crystal & symmetry & case & theory & calculated bandgap [eV] & experiment \\
\hline
Sr2CaSnTe2Se2 & P2/m & - & N12 & 1.69 & - \\
Ti-V-Ru compound TiV$_{2}$Ru & F$\bar{4}$3m, cubic & - & WC & 0.00 & - \\
CaSe & R3m & - & evGW0@r2SCAN & 4.04 & CaSe (Fm-3m): band gap = 3.85 eV \\
chalcopyrite-type CuPN$_{2}$ & - & uniaxial strain ε = +0.8% along [001] & HSE06 & 3.46 & - \\